Simulation summary

La-Cu-In compound La2Cu3In5 in No. 72 / DFT-r2SCAN / average volume per atom 22.7 Å³ per atom
orthorhombic PbBr2 / r²SCAN+rVV10 / average volume per atom 30.2 Å³ per atom; vs experiment: volume = 30.34 Å³/atom (diffraction)
Na3PtH4 in Cmcm / DFT-r2SCAN / real part of the dielectric function at 633 nm -0.22 / imaginary part of the dielectric function at 633 nm 1.5
C2H8NO2P in No. 14 / r²SCAN+rVV10 / electron effective mass for density of states calculations 0.98 mₑ / Nc at room temperature 2.4e+19 per cm³ / gap to the next-higher conduction band 0.23 eV / effective hole mass 2.3 mₑ / valence-band density-of-states effective mass 2.2 mₑ / valence band effective density of states Nv at room temperature 8.2e+19 per cm³